Computed values

PBE+D3(BJ) predicts that hexagonal close-packed zinc (+1% uniaxial deformation along [0001]) has an atomic volume of 14.7 Å³ per atom. Measurements on unstrained Zn (P63/mmc) find a volume of 15.21 Å³/atom (diffraction).